* magnesium alanate (MgAl2H8) in P-3m1, #164: PBEsol+D3(BJ) volume 11.5 Å³ per atom
* wurtzite SiGe: PET-OMAD-S (machine-learned potential) volume 21.2 Å³ per atom
* PtPdCo2 in Pmmm, #47: GGA-PBE volume 13.4 Å³ per atom
* SnSiO4 in Immm, #71: r2SCAN+rVV10 volume 9.9 Å³ per atom
* Hf3AlC in Cmcm, #63: PET-MAD-S 1.6 (machine-learned potential) volume 17.2 Å³ per atom
* AlIn3P2AsSb in Cm: GGA-PBEsol volume 26.9 Å³ per atom
* ZrHf3O8 in C2/m, #12: MACE-MPA-0 (machine-learned potential) volume 12.9 Å³ per atom
* YB12 in Fm-3m: PET-OMat-S (machine-learned potential) volume 8.1 Å³ per atom [expt.: volume 8.11 Å³/atom (diffraction)]
* TiNbRu2 in P4/mmm: GGA-PBEsol volume 14.8 Å³ per atom
* C14 TaCo2 in P6_3/mmc, #194: EAM (force field) volume 13.0 Å³ per atom [expt.: TaCo2 (Fd-3m): volume 12.59 Å³/atom (diffraction)]
* RuPb2 in P42/mnm: PET-OMAD-S (machine-learned potential) volume 25.6 Å³ per atom
* MgCuAl2 in Cmcm: GGA-PBEsol volume 16.2 Å³ per atom [expt.: volume 16.55 Å³/atom (diffraction)]
* MgOsO3 in R-3c, #167: MACE-MPA-0 (machine-learned potential) volume 10.6 Å³ per atom
* zinc-blende gallium phosphide: GGA-PBE volume 21.3 Å³ per atom [expt.: volume 20.24 Å³/atom (diffraction)]
* Al3BP4 in P-43m: PBE+D3(BJ) volume 18.1 Å³ per atom
* Sn2AsP in P4/mmm, #123: GGA-PBEsol volume 22.2 Å³ per atom
* Ti2TaVO8 in P1, #1: GGA-PBE volume 11.0 Å³ per atom
* LaYAl2O6 in R32, #155: GGA-PBEsol volume 10.5 Å³ per atom
* Cu3AsSe4 in Fmm2: MACE-MPA-0 (machine-learned potential) volume 22.2 Å³ per atom
* ThAlPt2 in Cmcm, #63: MACE-MPA-0 (machine-learned potential) volume 20.3 Å³ per atom
* TaNb2CN2 in Imm2: PET-OMat-S (machine-learned potential) volume 11.2 Å³ per atom
* dinickel boride (Ni2B) in I4/mcm, #140: PET-OMat-S (machine-learned potential) volume 8.7 Å³ per atom [expt.: volume 8.82 Å³/atom (diffraction)]
* ScBS2O in Cc: r²SCAN volume 14.9 Å³ per atom
* TiMo in Cmmm, #65: DFT-LDA volume 15.0 Å³ per atom
* Ir4Ni2Pd2Ge3Si5 in Pm, #6: r²SCAN volume 14.3 Å³ per atom
* Pb2MoWO8 in I-4, #82: PET-OMat-S (machine-learned potential) volume 15.6 Å³ per atom
* YBiAlGaO6 in R3, #146: MACE-MPA-0 (machine-learned potential) volume 11.6 Å³ per atom
* GeSiO4 in P2_1, #4: SevenNet-0 (machine-learned potential) volume 15.5 Å³ per atom
* YBi2SbS6 in Cm, #8: PET-OMAD-S+D3(BJ) (machine-learned potential) volume 23.6 Å³ per atom
* In4PAsSb2 in Pm: PET-OMat-S+D3(BJ) (machine-learned potential) volume 30.9 Å³ per atom
* CaZnF4 in I4_1/a, #88: r²SCAN volume 12.7 Å³ per atom [expt.: volume 13.00 Å³/atom (diffraction)]
* rhodium dioxide (RhO2) in P4_2/mnm, #136: optB88-vdW volume 10.7 Å³ per atom